DFT results

Crystal & Symmetry & Case & measured & Functional & Remark & Cell volume per atom [A^3/atom] \\
\hline
CdMg$_2$Bi$_2$ & P$\bar{3}$m1 & - & - & SevenNet-l3i5 (machine-learned potential) & - & 30.3 \\
Au$_2$CuInSn$_4$ & P2/m & - & - & DFT-r2SCAN & - & 23.6 \\
B2 MgAu & Pm$\bar{3}$m & P = 4 GPa & MgAu (Pm-3m) at ambient pressure: volume 17.48 Å³/atom (diffraction) & LAK & - & 17.4 \\
InGaO3 & R3c & - & InGaO3 (P63/mmc): volume 11.42 Å³/atom (diffraction) & DFT (LDA) & - & 10.9 \\
Pb$_2$Si$_4$C$_3$Ge$_3$ & P3m1 & P = 1.5 GPa & - & optB88-vdW & - & 18.4 \\
CuAl2 & I4/mmm & -1.2% biaxial strain in the (001) plane & unstrained CuAl2 (I4/mcm): volume 14.96 Å³/atom (diffraction) & DFT-r2SCAN & - & 14.0 \\
CdBiO$_2$Cl & P2$_1$/m & -1% axial strain in the [001] direction & unstrained CdBiO2Cl (P21/m): volume 18.65 Å³/atom (293 K, diffraction) & MACE-MPA-0+D3(BJ) (machine-learned potential) & - & 19.0 \\
SnGeO4 & Cmmm & - & - & DFT-PBE & - & 11.1 \\
ordered InAs$_{0.25}$Sb$_{0.75}$ & Cm & - & - & PET-MAD-S 1.6 (machine-learned potential) & - & 33.2 \\
tetragonal WO$_3$ & P4/nmm & biaxially strained by +0.75% in the (001) plane & unstrained WO3 (P4/nmm): volume 13.83 Å³/atom (diffraction) & PET-OMat-S (machine-learned potential) & doubtful & 14.5 \\
cubic CsHgCl$_3$ & - & - & volume 32.20 Å³/atom (diffraction) & PET-OMat-S (machine-learned potential) & - & 31.5 \\
Zn$_6$S$_5$Se & P3m1 & - & - & DFT-PBEsol & - & 19.7 \\
ordered SnS$_{1.5}$Te$_{0.5}$ & P3m1 & - & - & PBE+D3(BJ) & - & 24.3 \\
Al4TeSeS2 & P3m1 & - & - & PET-OMat-S+D3(BJ) (machine-learned potential) & - & 24.2 \\
B$_4$N$_3$As & P$\bar{6}$m2 & - & - & GFN1-xTB (tight binding) & doubtful: it relaxed to a cell whose proportions differ from the given one's by over 8% & 10.5 \\
ZnP2O6 & Cc & +2% biaxial strain in the (001) plane & unstrained ZnP2O6 (Cc): volume 13.17 Å³/atom (293 K, diffraction) & PET-OMAD-S+D3(BJ) (machine-learned potential) & - & 13.3 \\